Simulation summary

crystal; symmetry; system; method; remark; result; measured
PbBr2; Pnma; ultrathin sheet, number of layers: 1; rev-vdW-DF2; -; cleaving energy 0.16 J/m2; -
Hf3Ge3N8; R3; nitrogen-site carbon (CN) (next to 3 Ge), 1/16 substitution; PET-OMat-S (machine-learned potential); -; substitutional energy 1.88 eV; -
WMo; C2/m; neutral W-on-Mo antisite (next to 4 Mo and 4 W), 24-atom cell, Mo-rich; PET-OMat-S (machine-learned potential); -; formation enthalpy 0.01 eV; -
Ti2VCN2; P-3m1; Bi substituting for V, 1 in 4; PBE; doubtful; change in average atomic volume 8.024 %; -
ordered PdGe0.5Si0.5; P2_1/m; (010) face, 5.2 Å thin film; PBE; -; work function 4.40 eV; -
c-BN; -; (110) face, 7.7 Å thin film; PBEsol; -; theoretical minimum direct band gap 2.980 eV; BN (hexagonal (h-BN), P63/mmc): smallest direct gap 6.4 eV (film, 300 K, photocurrent spectroscopy)
Ta2Se8I; I422; Cl substituting for I, 1 in 4; LDA; doubtful: it includes the strain energy of another functional's geometry; substitutional energy -0.06 eV; -
GaAlCO; P3m1; Zn substituting for Al, 1 in 9; AM05; doubtful: it includes the strain energy of another functional's geometry; substitutional energy 0.42 eV; -